Computed values

orthorhombic HfTaNbC₂ (space group Imm2, No. 44) (under biaxial strain of -2% in the (001) plane) was studied in hybrid DFT (HSE06), where its theoretical band gap equals 0.0 eV.

Within HISS, cubic Cs₂LiTlCl₆ (space group Fm3̄m, No. 225) (+1.5% (001) biaxial strain, out-of-plane dimension fixed) is found to have a theoretical band gap of 3.4 eV.

Within hybrid DFT (HSE06), MoP2 (space group Cmc21) (+1% biaxial strain in the (100) plane) is found to have a theoretical band gap of 0.0 eV. In experiments on unstrained MoP2 (orthorhombic Cmc21), the band gap is 0 eV (metallic, no gap).

orthorhombic RbNbTe₃ (space group Cmc2₁, No. 36) was studied in r²SCAN-L, where its theoretical band gap equals 0.0 eV.